{"compound": "HfTi3N4", "space_group": "Cmmm", "method": "r²SCAN", "minimum over directions of the r2SCAN phonon-limited resistivity ρ at room temperature [μΩ cm]": 22.18}
{"compound": "AlSiTe₃", "space_group": "P3̄1m, trigonal", "method": "optB88-vdW", "magnetization M [μB/atom]": 0.00}
{"compound": "galenobismutite (PbBi₂S₄)", "method": "r2SCAN+rVV10", "D_calc [g/cm^3]": 7.15, "energy above the lowest-energy combination of other phases [meV/atom]": -3, "atomization energy per atom [eV/atom]": 3.45, "lab value": "density 7.04 g/cm³ (galenabismuthite, 298 K)"}
{"compound": "CuAu-ordered InAlAs2", "space_group": "P-4m2", "method": "G0W0@r2SCAN (with r2SCAN's spin-orbit coupling added)", "computed lowest direct G₀W₀ quasiparticle gap including SOC [eV]": 1.55, "computed G0W0+SOC direct–fundamental gap difference [eV]": 0.00}
{"compound": "LiLa₂Sn₆", "space_group": "Cmm2, orthorhombic", "system": "no spin", "method": "r²SCAN", "D_calc [g/cm^3]": 6.70, "atomization energy per atom [eV/atom]": 3.78, "N(E_F) [per eV per atom]": 0.23}
{"compound": "Ra₅MoN₅", "space_group": "C2/m, monoclinic", "method": "Boltzmann equation in r2SCAN+rVV10", "Wigner coherence term as a fraction of the total lattice thermal conductivity at room temperature (r2SCAN, Boltzmann transport) [%]": 9.48, "max/min LTC anisotropy at room temperature (DFT-r2SCAN + BTE)": 2.26, "lowest directional κ_L at room temperature (r2SCAN, phonon BTE) [W/(m K)]": 0.86, "⟨Γ/ω⟩ (phonon BTE, r2SCAN, 300 K) [%]": 3.62, "direction-averaged lattice thermal conductivity κ_L at room temperature from dispersion-corrected r2SCAN [W/(m K)]": 1.56}
{"compound": "Ag₂HgGeSe₂S₂ (100) surface", "space_group": "C2, monoclinic", "method": "r²SCAN", "γ_surf [J/m2]": 0.25}
{"compound": "BiS₂", "space_group": "C2/m, monoclinic", "method": "HSE06", "computed VBM–CBM gap [eV]": 1.71, "lab value": "band gap 1.1 eV (monoclinic high-pressure phase, powder, UV-Vis-NIR spectroscopy)"}
{"compound": "BaAu₂SiS₄ (010) surface", "space_group": "I222, orthorhombic", "method": "r²SCAN", "γ_surf [J/m2]": 0.17}
{"compound": "NiWO₄", "space_group": "P2/c, monoclinic", "system": "temperature: 300, mass of: W, mass: 58.7", "method": "Boltzmann equation in r2SCAN, with W's mass set to 58.7", "mean phonon Γ/ω at room temperature (r2SCAN BTE, atomic mass of one species altered) [%]": 1.50, "wave-like tunneling fraction of the lattice thermal conductivity at room temperature from the Boltzmann transport equation in r2SCAN with the mass of one element altered [%]": 3.47, "four-phonon scattering fraction for heat-carrying modes at room temperature from the Boltzmann transport equation with r2SCAN and an altered atomic mass for one element [%]": 4.0, "mean free path above which phonons carry half of the heat at room temperature (Boltzmann transport equation, r²SCAN, altered mass for one element) [nm]": 27.9}
{"compound": "La2InSb4", "space_group": "P-4m2", "method": "r2SCAN+rVV10", "volume per atom [Å³/atom]": 30.7}
{"compound": "PbGa₂O₄", "space_group": "Ama2, orthorhombic", "method": "Boltzmann equation in r2SCAN", "Wigner coherence term as a fraction of the total lattice thermal conductivity at room temperature (r2SCAN, Boltzmann transport) [%]": 25.97, "max/min LTC anisotropy at room temperature (DFT-r2SCAN + BTE)": 1.15, "smallest principal value of the lattice thermal conductivity tensor at room temperature calculated with the r²SCAN functional [W/(m K)]": 1.14, "⟨Γ/ω⟩ (phonon BTE, r2SCAN, 300 K) [%]": 4.93, "orientation-averaged phonon thermal conductivity at room temperature from r²SCAN Boltzmann transport calculations [W/(m K)]": 1.21}
{"compound": "HfCrAl", "space_group": "Amm2, orthorhombic", "method": "r²SCAN", "D_calc [g/cm^3]": 8.41, "energy above the lowest-energy combination of other phases [meV/atom]": 65, "atomization energy per atom [eV/atom]": 4.73, "N(E_F) [per eV per atom]": 0.66}
{"compound": "Sr₃Ag₄Ga₄", "space_group": "Immm, orthorhombic", "method": "LDA", "shear modulus [GPa]": 19, "Young's modulus [GPa]": 52}
{"compound": "hexagonal FeInO₃", "space_group": "P6₃/mmc, hexagonal", "method": "HSE06", "computed smallest direct band-gap energy E_g,dir [eV]": 3.13}
{"compound": "YPd₂Si₂", "space_group": "I4/mmm, tetragonal", "system": "gap: HSE06, wavelength: 248, period: 100, width: 30, height: 150", "method": "PBEsol, with independent particles", "refractive index n of the film at 248 nm": 2.26, "extinction coefficient k of the film at 248 nm": 1.76}
{"compound": "FeSi₃ (100) surface", "space_group": "P2₁/m, monoclinic", "system": "no spin", "method": "r²SCAN", "work function Φ [eV]": 4.81}
{"compound": "La₆In₂O", "space_group": "Fm3̄m, cubic", "method": "PBEsol", "volume per atom [Å³/atom]": 28.3}
{"compound": "Sr₃Ni₄Cu₂P₆", "space_group": "Immm, orthorhombic", "method": "linear response in r2SCAN", "electron-phonon mass enhancement parameter λ": 0.52}
{"compound": "Ge₂Se₃", "space_group": "P2₁/c, monoclinic", "method": "optB86b-vdW", "magnetization M [μB/atom]": 0.00}
{"compound": "defect chalcopyrite CdGa2Se4", "space_group": "I-4", "method": "PBEsol, with HSE06's band energies", "percentage of n-type resistivity due to acoustic-phonon scattering, rounded to the nearest 5% [%]": 0.00, "electron momentum scattering time [fs]": 51, "electron mobility along the highest-mobility axis (full matrix elements) [cm² V⁻¹ s⁻¹]": 530, "absolute value of the Seebeck coefficient S at n = 10¹⁸ cm⁻³ (n-type, same model) [μV K⁻¹]": 250, "n-type density-of-states effective mass from HSE06 bands [m_0]": 0.17, "μ_e ⊥ c (tetragonal, trigonal or hexagonal) [cm² V⁻¹ s⁻¹]": 530}
{"compound": "In2O(PO4)", "space_group": "P-1", "method": "strained cells' levels (r2SCAN, without spin-orbit coupling)", "hole deformation potential [eV]": 3.0}
{"compound": "Ag3Mo3O9(AsO4)", "space_group": "R-3m", "method": "HSE06", "computed VBM–CBM gap [eV]": 3.71}
{"compound": "CaCuIn₂", "space_group": "Cmcm, orthorhombic", "method": "r²SCAN", "D_calc [g/cm^3]": 6.27, "energy above the lowest-energy combination of other phases [meV/atom]": 39, "atomization energy per atom [eV/atom]": 3.10, "N(E_F) [per eV per atom]": 0.28}
{"compound": "cobaltite (CoAsS)", "method": "BSE on r2SCAN", "sulfur K-edge XANES linear dichroic signal [Mb]": 0.03, "redshift of the first sulfur K-edge peak from the conduction band onset by the Bethe-Salpeter equation [eV]": -0.3}
{"compound": "Na₃Sr₂SbO₆ (131) surface", "space_group": "C2/m, monoclinic", "method": "r²SCAN", "γ_surf [J/m2]": 0.63}
{"compound": "NaBa₃Ti₅Ta₃O₂₁", "space_group": "Cmc2₁, orthorhombic", "method": "LDA", "shear modulus [GPa]": 78, "Young's modulus [GPa]": 201}
{"compound": "Li₅VSi₂O₈", "space_group": "P2₁, monoclinic", "method": "r2SCAN+U", "shear modulus [GPa]": 40, "Young's modulus [GPa]": 103}
{"compound": "CaRuSi₂", "space_group": "P2₁/m, monoclinic", "method": "r²SCAN", "magnetization M [μB/atom]": 0.00}
{"compound": "Ta₂O₅", "space_group": "Pmmn, orthorhombic", "method": "r2SCANh", "computed VBM–CBM gap [eV]": 3.71, "lab value": "Ta2O5 (phase not stated): band gap 4.2 eV (300 K)"}
{"compound": "MnO(SeO₄)", "space_group": "C2/c, monoclinic", "system": "(111̄) facet", "method": "r²SCAN", "γ_surf [J/m2]": 0.44}
{"compound": "CdGaSbS", "space_group": "R3m, rhombohedral", "method": "HSE06", "a-axis lattice thermal conductivity at room temperature (BTE, HSE06) [W/(m K)]": 11.99, "lattice thermal conductivity along the b axis at room temperature from the Boltzmann transport equation with HSE06 [W/(m K)]": 11.99, "c-axis κ_l at room temperature obtained by solving the BTE at the HSE06 level [W/(m K)]": 10.83, "Λ at κ_cum/κ_L = 0.5 (HSE06 phonon BTE, 300 K) [nm]": 157.9, "mean lattice contribution to the thermal conductivity at room temperature with all elements monoisotopic (Boltzmann equation, HSE06) [W/(m K)]": 11.83, "relative weight of the four-phonon channel in the scattering of phonons that carry heat, from HSE06-based Boltzmann transport at room temperature [%]": 14.7}